Compound, Symmetry, System, Theory, Remark, Result, experimental value
magnesium monoxide, F-43m, -, PBEsol, -, bulk modulus 122 GPa, "MgO (periclase, Fm-3m): bulk modulus 163 GPa"
silicon(IV) selenide, P3121, -, HSE06@PBE, -, calculated band gap 2.6 eV, SiSe2 (phase not stated): band gap 2.4 eV
Ag2BrI, R3m, -, PET-OMat-S (machine-learned potential), -, lowest optical phonon at the zone centre (negative if imaginary) 18.69 cm⁻¹, -
AlGa7P8, P-4m2, using the Ga7AlAs8 cell parameters, PBEsol, -, calculated smallest direct gap 0.983 eV, -
TaNb2N3, P-6m2, external pressure of 4 GPa, LDA, -, lattice constant a 2.907 Å; lattice constant c 8.517 Å; density 10.89 g/cm³; mean distance to the nearest neighbour 2.196 Å; mean distance from the Ta site to its 6 nearest neighbours 2.195 Å, -
HfAl2MgO6, Imm2, -, PBE0@PBE, -, calculated band gap 6.5 eV, -
HfMn3Fe3Ge6, P2, +2% uniaxial strain along [100], PET-OMat-S (machine-learned potential), -, "energy relative to the unstrained cell 3.718 meV/atom; uniaxial stress, positive in tension 4.295 GPa", -
NbMoCN, C2, "-3% biaxial strain in the (001) plane, other dimensions held", LDA, -, calculated band gap 0.0 eV, -
CaCdMg2Se4, Cm, biaxially strained by +2% in the (001) plane, HSE06@PBE, -, calculated smallest direct gap 2.657 eV, -
AlTlPAs, R3m, -, PET-OMat-S (machine-learned potential), -, lowest optical phonon at the zone centre (negative if imaginary) 52.46 cm⁻¹, -
zinc monosulfide, P6422, -, PBEsol, -, calculated band gap 1.3 eV, ZnS (phase not stated): band gap 3.6 eV (bulk)
Al2GaAsSb2, P3m1, -, LDA, -, bulk modulus 61 GPa, -
TaYBr2Cl6, P1, "ε = +1% along [001], all other strain components zero", PBE, -, mean electron effective mass 2.21 m_e, -
Fe2BiLaO6, R32, external pressure of 7.5 GPa, PBE, -, density of states within about 0.2 eV of the Fermi level 0.599 states/eV per atom; spin polarisation near the Fermi level -60.18 %; largest spin moment on one atom 2.409 μB, -
TaTiSi4, F222, biaxially strained by +2% in the (010) plane, PBEsol, -, volume 15 Å³/atom, -
Ba2SrTi3O9, P4/mmm, -1.5% uniaxial strain along [100], PBEsol, -, volume 12 Å³/atom, -
Sn4SSe3, Pm, -, rev-vdW-DF2, -, calculated band gap 0.6 eV, "Sn4SSe3 (alloy, Pnma): band gap 0.94 eV (300 K)"
Co2PdPtCu4, P4mm, "+1.5% biaxial strain in the (001) plane, other dimensions held", PBE, -, "density of states within about 0.2 eV of the Fermi level 0.776 states/eV per atom; spin polarisation near the Fermi level -53.11 %; largest spin moment on one atom 1.820 μB; energy relative to the unstrained cell 5.916 meV/atom; mean in-plane stress, positive in tension 4.987 GPa", -
LiScAlNbO6, Pm, -, MACE-MPA-0+D3(BJ) (machine-learned potential), -, shear modulus (Hill average) 49.48 GPa; Young's modulus (Hill average) 127.4 GPa; Poisson's ratio (Hill average) 0.288; longitudinal speed of sound in a polycrystal 6.789 km/s; transverse speed of sound in a polycrystal 3.706 km/s; elastic Debye temperature 532.5 K, -
lanthanum yttrium sulfide, P3m1, uniaxial strain ∥ [11-20]: +0.5%, MACE-MPA-0+D3(BJ) (machine-learned potential), -, volume 24 Å³/atom, -
PbCdSe2, P4/mmm, -, LDA, -, density of states within about 0.2 eV of the Fermi level 0.169 states/eV per atom; shear modulus (Hill average) 31.45 GPa; Young's modulus (Hill average) 81.18 GPa; elastic constant C11 105.5 GPa; elastic constant C12 62.01 GPa; elastic constant C13 26.00 GPa, -
BST 50/50, P4/mmm, -, PBEsol, -, formation energy -3.3 eV/atom, -
SnPbSi2Ge4, Fmm2, "-4.5% biaxial strain in the (001) plane, other dimensions held", PBEsol, -, "density of states within about 0.2 eV of the Fermi level 0.056 states/eV per atom; energy relative to the unstrained cell 50.91 meV/atom; mean in-plane stress, positive in tension -7.767 GPa", -
MoW2NbS8, Pmm2, -, PBEsol, doubtful: it includes the strain energy of another functional's geometry, formation energy -1.0 eV/atom, -